C17H12BrF5N2 (P1): calculated and measured properties

Volume. In the lab it is 11.10 Å³/atom (293 K, diffraction). Calculations give 10.34 Å³/atom with r²SCAN+rVV10.